DFT-PBE run on CdHgPbSe3 in P-6 finished: cell volume per atom = 28.4 Å3/atom
DFT-PBE run on wurtzite InP in P63mc finished: cell volume per atom = 26.3 Å3/atom [experiment: InP (F-43m): volume = 25.03 Å³/atom (diffraction)]
Stillinger-Weber (force field) run on ZnTe in P63mc, +0.5% uniaxial strain parallel to [0001] finished: cell volume per atom = 28.4 Å3/atom [experiment: unstrained ZnTe (F-43m): volume = 28.22 Å³/atom (diffraction)]
DFT-PBEsol run on ZrVN2 in P4/mmm finished: cell volume per atom = 10.4 Å3/atom